{"formula": "IrAg2Cu2Al5", "sg": "Cm, monoclinic", "xc": "PET-OMat-S (machine-learned potential)", "volume [Å³ per atom]": 16}
{"formula": "tetragonal YC2", "sg": "I4/mmm", "case": "-2% uniaxial strain along [110]", "xc": "r²SCAN", "volume [Å³ per atom]": 14, "experimental value": "unstrained YC2 (I4/mmm): volume 13.95 Å³/atom (diffraction)"}
{"formula": "RuNi2Si4", "sg": "R-3m", "xc": "SG4", "volume [Å³ per atom]": 13}
{"formula": "Sn3Ge5Se8", "sg": "Cm", "xc": "PET-MAD-S 1.6 (machine-learned potential)", "remark": "doubtful: it relaxed to a cell whose proportions differ from the given one's by over 8%", "volume [Å³ per atom]": 25}
{"formula": "Ag2Rh5", "sg": "I4/mmm, tetragonal", "xc": "PET-OMat-S (machine-learned potential)", "volume [Å³ per atom]": 15}
{"formula": "Hf3NbO8", "sg": "Cmmm, orthorhombic", "xc": "r²SCAN", "volume [Å³ per atom]": 11}
{"formula": "RbSrCl3", "sg": "R-3", "xc": "r²SCAN", "volume [Å³ per atom]": 36}
{"formula": "CsMg4Bi3", "sg": "P4/mmm, tetragonal", "xc": "r²SCAN", "volume [Å³ per atom]": 34}
{"formula": "MnPt2Sn", "sg": "Fm-3m, cubic", "xc": "OFR2", "volume [Å³ per atom]": 16}
{"formula": "InAl4AsSb4", "sg": "I-4, tetragonal", "case": "external pressure of 1 GPa", "xc": "HSE06", "volume [Å³ per atom]": 28}
{"formula": "Zn4PbTe5", "sg": "R-3m", "xc": "r²SCAN", "volume [Å³ per atom]": 25}
{"formula": "NaSbO3", "sg": "Cmcm, orthorhombic", "xc": "SevenNet-l3i5 (machine-learned potential)", "volume [Å³ per atom]": 12, "experimental value": "NaSbO3 (R-3): volume 12.92 Å³/atom (diffraction)"}
{"formula": "Ag4Sn", "sg": "C2/m, monoclinic", "case": "(100) in-plane biaxial strain of +2.4%", "xc": "HSE06", "volume [Å³ per atom]": 19}
{"formula": "YB6", "sg": "Pm-3m, cubic", "xc": "r²SCAN", "volume [Å³ per atom]": 10}
{"formula": "Zr2InSe4", "sg": "P2/m, monoclinic", "xc": "PBEsol", "volume [Å³ per atom]": 27}
{"formula": "Sc2CoAl4Ge2", "sg": "I4/mmm, tetragonal", "case": "(100) in-plane biaxial strain of -3.6%", "xc": "PET-OMat-S (machine-learned potential)", "volume [Å³ per atom]": 16}
{"formula": "In5Ga3Se7S", "sg": "P3m1, trigonal", "case": "(0001) in-plane biaxial strain of +1.6%", "xc": "rev-vdW-DF2", "volume [Å³ per atom]": 28}
{"formula": "Mn5Ni", "sg": "P-62m, hexagonal", "xc": "MEAM (force field)", "volume [Å³ per atom]": 12}
{"formula": "GaSb", "sg": "Pa-3", "case": "-0.8% biaxial strain in the (111) plane", "xc": "PBEsol", "volume [Å³ per atom]": 26}
{"formula": "W2MoCo3", "sg": "Pmm2", "case": "-1.2% biaxial strain in the (010) plane", "xc": "r²SCAN", "volume [Å³ per atom]": 13}
{"formula": "SbN9", "sg": "R-3, rhombohedral", "case": "external pressure of 1 GPa", "xc": "PET-OMAD-S+D3(BJ) (machine-learned potential)", "volume [Å³ per atom]": 13}
{"formula": "C4S6", "sg": "P21/c", "xc": "rVV10", "volume [Å³ per atom]": 19}
{"formula": "WTiSi2", "sg": "Pmn2_1, orthorhombic", "case": "(010) in-plane biaxial strain of -3.6%", "xc": "PET-MAD-S 1.6 (machine-learned potential)", "remark": "doubtful: it relaxed to a cell whose proportions differ from the given one's by over 8%", "volume [Å³ per atom]": 14}
{"formula": "MgCoCu2B", "sg": "P4/mmm, tetragonal", "xc": "r²SCAN", "volume [Å³ per atom]": 12}